Calculated properties

LiAg2Al (P4/mmm), P4/mmm order with 33% unlike pairs / PBE / V/N: 16.0 Å^3/atom [measured: LiAg2Al (Fm-3m): volume 15.74 Å³/atom (diffraction)]
PbGeTi2O6 (I4mm) / MS2 (remark: doubtful) / electron effective mass: 1.31 m₀
LaTiO3 (P3m1) / PBE / volumetric mass density: 5.760 g/cc / nearest-neighbor distance averaged over all atoms: 2.171 Å / lattice parameter a: 3.661 Å / lattice parameter c: 5.832 Å / average of the 4 shortest interatomic distances from the Ti site: 2.080 Å
ZrNb7N8 (C2/m), -1% biaxial strain parallel to (010) / PBE / mean density of states in a window of roughly ±0.4 eV centred on EF: 0.375 states/eV per atom / elastic strain energy: 3.502 meV/atom / mean in-plane stress σ∥ (positive = tensile): -4.676 GPa
HfSnO4 (I41md), at 15 gigapascals / HSE06@PBE / calculated min. direct gap: 4.688 eV
ScGe2SbS5, two-dimensional crystal, biaxial in-plane strain ε = +1% / PBEsol+SOC (remark: doubtful) / E_vac − E_CBM: 5.77 eV
GeBiSb3Te7 (P3m1) / HSE06@PBE (remark: doubtful: the step to a band edge, which was taken from another method's bands, may not hold here) / calculated min. direct gap: 0.360 eV
NbW2Ta (P4mm) / PBE / mean density of states in a window of roughly ±0.2 eV centred on EF: 0.596 states/eV per atom / average electron speed at the Fermi level: 7.222 10⁵ m/s
NiMn3Te4 (C2/m) / LDA / density of states at the Fermi energy: 0.800 states/eV per atom / spin polarization near EF: 0.24 % / max. atomic spin moment ms: 2.610 μB
HfWCSi (R3m), +2% uniaxial deformation along [1-100], cell otherwise fixed / WC / mean density of states in a window of roughly ±0.2 eV centred on EF: 0.369 states/eV per atom / average electron speed at the Fermi level: 3.834 10⁵ m/s
BaSr2Nb3O9 (P4/mmm), +2.4% biaxial strain in the (110) plane / r2SCAN / strain perpendicular to the (110) plane: -1.933 %
GaSe, two-dimensional crystal / PBE / lattice parameter a: 3.811 Å / nearest-neighbor distance averaged over all atoms: 2.482 Å / thickness excluding van der Waals radii: 4.821 Å
PdNiGeSi (Pmc21), +2.4% uniaxial deformation along [100], cell otherwise fixed / LDA / nearest-neighbor distance averaged over all atoms: 2.347 Å / shortest bond length from Si to its first coordination sphere: 2.333 Å / distance from Si to its farthest first-shell neighbor: 2.449 Å
Mg4Co2O7 (Cmc21) / PBE+U / ΔEf: -2.20 eV/atom
LaSc (P4/mmm), +1% biaxial strain in the (001) plane / PET-OMat-S (machine-learned potential) / V/N: 30.9 Å^3/atom
TiWCu2 (Pmm2) / SCAN (remark: doubtful: it includes the strain energy of another functional's geometry) / ΔEf: 0.26 eV/atom